Computed values

Calculations on 1T-NbTe2 in P-3m1, #164 (+3% biaxial strain in the (0001) plane) with PBE+D3(BJ) (remark: without LO-TO splitting) yield a highest zone-center phonon of 247 cm⁻¹. As measured, unstrained NbTe2 (monoclinic distorted 1T, C2/m) has a highest zone-centre phonon of 254.1 cm⁻¹ (Raman spectroscopy). Calculations on Ga3AlAs4 in P-4m2 with PBE (remark: without LO-TO splitting) yield a highest zone-center phonon of 365 cm⁻¹.